Simulation summary

hybrid DFT (HSE06) run on Ba9Bi2Te6 (P21/c) finished: computed smallest valence-to-conduction band separation at the same k-point = 1.22 eV
hybrid DFT (HSE06) run on ordered In0.25Al0.75P (P6_3mc) finished: computed smallest valence-to-conduction band separation at the same k-point = 2.31 eV, computed band gap including spin-orbit coupling = 2.28 eV
hybrid DFT (HSE06) run on CaZnSi2O6 clinopyroxene finished: computed smallest valence-to-conduction band separation at the same k-point = 6.36 eV
hybrid DFT (HSE06) run on AlN (Pbam) finished: computed smallest valence-to-conduction band separation at the same k-point = 5.39 eV; vs observed: AlN (F-43m): smallest direct gap 5.93 eV (film, spectroscopic ellipsometry)
r2SCAN+rVV10 run on F6 P1 Tl1 (R-3) finished: computed smallest valence-to-conduction band separation at the same k-point = 6.57 eV
hybrid DFT (HSE06) run on B1 Cu2 Ga1 Te4 (I-4) finished: computed smallest valence-to-conduction band separation at the same k-point = 1.92 eV
hybrid DFT (HSE06) run on Si5O4N4 (Pmc21) finished: computed smallest valence-to-conduction band separation at the same k-point = 6.58 eV
hybrid DFT (HSE06) run on Se2 Si1 (I-42d) finished: computed smallest valence-to-conduction band separation at the same k-point = 3.51 eV, computed band gap including spin-orbit coupling = 3.33 eV; vs observed: Se2 Si1 (phase not stated): band gap 2.4 eV
hybrid DFT (HSE06) run on As1 Ca2 (I4/mmm) finished: computed smallest valence-to-conduction band separation at the same k-point = 0.43 eV, computed band gap including spin-orbit coupling = 0.41 eV
hybrid DFT (HSE06) run on Ca1 Lu4 N6 Zr1 (C2/m) finished: computed smallest valence-to-conduction band separation at the same k-point = 1.69 eV, computed band gap including spin-orbit coupling = 0.95 eV
hybrid DFT (HSE06) run on O1 Sr1 (P6_3/mmc) finished: computed smallest valence-to-conduction band separation at the same k-point = 4.83 eV; vs observed: O1 Sr1 (NaCl structure, Fm-3m): smallest direct gap 5.79 eV (2 K, at X)
DFT (r2SCAN) run on CuAl2PN4 (Pmn21) finished: computed smallest valence-to-conduction band separation at the same k-point = 2.87 eV
hybrid DFT (HSE06) run on Cd3TeSe2 (P3m1) finished: computed smallest valence-to-conduction band separation at the same k-point = 0.85 eV, computed band gap including spin-orbit coupling = 0.55 eV
hybrid DFT (HSE06) run on Be2 Mg1 O8 P2 (P2_1/c) finished: computed smallest valence-to-conduction band separation at the same k-point = 7.95 eV
hybrid DFT (HSE06) run on Ba1 Hf1 N2 (P4/nmm) finished: computed smallest valence-to-conduction band separation at the same k-point = 2.27 eV, computed band gap including spin-orbit coupling = 2.16 eV; vs observed: smallest direct gap 2.18 eV (298 K, diffuse reflectance), band gap 2.17 eV (polycrystal, optical absorption edge)
hybrid DFT (HSE06) run on Ag1 Al1 Br1 I3 (Pnma) finished: computed smallest valence-to-conduction band separation at the same k-point = 3.91 eV
hybrid DFT (HSE06) run on Br1 Ge1 H2 Si4 (C2/m) finished: computed smallest valence-to-conduction band separation at the same k-point = 2.12 eV, computed band gap including spin-orbit coupling = 1.93 eV
DFT (r2SCAN) run on Li2MgZn2Sn2S8 (P-4) finished: computed smallest valence-to-conduction band separation at the same k-point = 2.22 eV
hybrid DFT (HSE06) run on Cu1 K1 P2 S6 (I4/mcm) finished: computed smallest valence-to-conduction band separation at the same k-point = 2.30 eV
hybrid DFT (HSE06) run on B2 S4 W1 (P-6) finished: computed smallest valence-to-conduction band separation at the same k-point = 2.41 eV, computed band gap including spin-orbit coupling = 2.14 eV
r2SCANh run on RbGaH3 (P21/c) finished: computed smallest valence-to-conduction band separation at the same k-point = 4.66 eV, calculated density = 2.81 g cm⁻³, decomposition energy (negative if stable) = 12 meV/atom
hybrid DFT (HSE06) run on Ba1 Cs1 F1 O6 Ta2 (P4/mmm) finished: computed smallest valence-to-conduction band separation at the same k-point = 4.92 eV, computed band gap including spin-orbit coupling = 4.18 eV, calculated density = 6.89 g cm⁻³, decomposition energy (negative if stable) = 3 meV/atom
hybrid DFT (HSE06) run on Mg2TiSnO6 (R3) finished: computed smallest valence-to-conduction band separation at the same k-point = 4.96 eV, computed band gap including spin-orbit coupling = 4.90 eV
hybrid DFT (HSE06) run on Cs2 O7 W2 (P2_1/c) finished: computed smallest valence-to-conduction band separation at the same k-point = 4.51 eV